Computed values

crystal; space group; system; theory; calculated band gap [eV]; expt.
GaBiAl2O6; No. 146; 2/2 SL; DFT (PBEsol); 2.15; -
CoPt2; No. 139; -; PBEsol+DMFT; 0.00; -
4H-SiC; P63mc; -; SCAN+rVV10; 2.57; band gap 3.26 eV (4H polytype)
ordered Ba0.5Sr0.5MgCoGa2; No. 123; 1/1 SL; HSE06 hybrid DFT; 0.00; -
TaTiSi2; No. 26; 2/2 SL; SCAN; 0.00; -
Cu3Ni3Sn2; No. 187; 1/1 SL; DFT (PBEsol); 0.00; -
Al2SbAs; P-421m; 2 + 2 superlattice; DFT (PBEsol); 0.94; -
HgGeS; No. 59; -; HSE06 hybrid DFT; 0.00; -